Crystal	Space group	System	experiment	Method	Remark	Result
BaSrNb2O6	Fm-3m, #225	-	-	r²SCAN	-	elastic shear modulus 96 GPa; Young's modulus E 246 GPa
As3Te4	R-3m, #166	-	-	LDA	-	cell volume per atom 26 A^3/atom
Ca2Pd6P3(10-10) slab	P-62m, #189	-	-	r²SCAN	-	WF 3.7 eV
TeSe2O6	P21/c, #14	-	-	r2SCAN+rVV10	-	crystal density 4.45 g cm⁻³; E_hull (compound itself excluded from the hull) 79 meV per atom; E_coh 3.58 eV atom⁻¹
Sc2TiIr5B2	P4/mbm, #127	-	-	r²SCAN	-	surface energy of the most stable facet and termination in the B-rich limit 2.17 J/m²; B-rich-limit work function ϕ of the energetically favoured termination of the easiest-to-form face 3.84 eV
Ti11OsB24	R-3m	-	-	r²SCAN	-	compression modulus 265 GPa
alpha-Si3N4	-	-	optical gap 5.6 eV (powder, diffuse reflectance edge)	HSE	-	calculated E_gap 6.1 eV
TiRh3Zn2(1 0 0) slab	Cmmm, #65	-	-	r2SCAN+rVV10	-	E_surf 2.4 J/m²
Tm2V3Ge4	Pnma	-	-	r²SCAN	-	elastic shear modulus 83 GPa; Young's modulus E 197 GPa
RbNa5Bi2	P3m1	-	-	r2SCAN+rVV10	-	compression modulus 15 GPa
BaCu2SnSe4(1 0 0) slab	Ama2, #40	-	-	r2SCAN+rVV10	about 1.1 eV more on a face of like energy	semilocal electron affinity χ = E_vac − EC 2.73 eV; semilocal IP 3.68 eV
Tl2CN2	P-1, #2	-	-	r2SCAN+rVV10	-	magnetic moment 0.0 μ_B/atom
melilite-type Ba2MgGe2O7	-	-	-	HSE06 (on a learned potential's structures, which DFT didn't relax again where its forces were small, with any size correction from that potential's own relaxations, and in HSE06's lattice)	here with no correction for the supercell's size	Em (Cu_i, lowest-barrier path, HSE06) 0.799 eV
La2Au12Ga7	P-3, #147	neutral point defect Va(Ga)	-	r²SCAN	-	net moment change per monovacancy (ΔM_vac) 0.00 Bohr magnetons
BaCa3Ti4O12	P4/mmm	-	-	r2SCAN+U	-	cell volume per atom 12 A^3/atom
Zn2ScSbO6	R3, #146	-	-	r2SCAN+rVV10	-	elastic shear modulus 85 GPa; Young's modulus E 223 GPa
CuGaSeS	I212121, #24	-	-	r²SCAN	no self-trapped carrier was found	energy gain upon hole self-trapping 0.00 eV
1H-CaAlSi(10-12) slab	-	-	-	r²SCAN	-	E_surf 1.0 J/m²
PbHg7Cd24Se32	P-43m, #215	-	-	r2SCAN+rVV10	-	crystal density 6.15 g cm⁻³; E_hull (compound itself excluded from the hull) 21 meV per atom; E_coh 2.57 eV atom⁻¹
CaSn4Te5(10-110) slab	R-3m, #166	against: InP	-	band alignment in G0W0 (on r2SCAN's bands)	-	G₀W₀ ionisation potential (IP) 4.46 eV; electron affinity χ at the G_0W_0 level 3.74 eV; G₀W₀ CBO vs. InP at the lowest-energy facet 0.79 eV; G0W0 valence band offset (hole barrier) from InP at the most stable surface -1.53 eV; G0W0 limiting barrier height from InP -1.53 eV
Sc2PdAl8	P4/mmm, #123	-	-	r²SCAN	-	weighted surface energy of the Wulff shape 1.38 J/m²; equilibrium crystal shape (ECS) flatness 1.03; elongation ratio of the Wulff shape 1; sphericity (Wulff construction) 0.94; formation energy E_f of 5 nm NPs -0.338 eV atom⁻¹
Hf3Pd4As4	Pm, #6	-	-	r²SCAN	-	cell volume per atom 18 A^3/atom
perovskite CaHfS3	-	-	-	r²SCAN	-	calculated E_gap 1.8 eV
huntite-type TmAl3(BO3)4	-	-	-	HSE	4f levels left out	calculated minimum direct energy gap 7.71 eV
LaSi2	P6/mmm, #191	-	-	r²SCAN	-	magnetic moment 0.0 μ_B/atom
Ba6Ru3O14	P3, #143	-	-	r²SCAN	-	elastic shear modulus 17 GPa; Young's modulus E 45 GPa
Zr3Ge2	P4/mbm, #127	-	-	r2SCAN+rVV10	-	crystal density 7.20 g cm⁻³; E_hull (compound itself excluded from the hull) -5 meV per atom; E_coh 6.13 eV atom⁻¹; Fermi-level density of states 0.76 per eV per atom
K2U7O22	Pbam, #55	-	-	r²SCAN	-	elastic shear modulus 30 GPa; Young's modulus E 80 GPa
YMgPd(0001) slab	P-62m, #189	-	-	r²SCAN	-	E_surf 1.1 J/m²
ordered CdTe0.25Se0.75	I-42m, #121	-	-	HSE	-	calculated E_gap 1.5 eV
ZrZn2Sn	P4/mmm	(111) surface	-	r²SCAN	-	E_surf 1.1 J/m²
Li2RhGa	F-43m, #216	-	-	r²SCAN	-	calculated E_gap 0.0 eV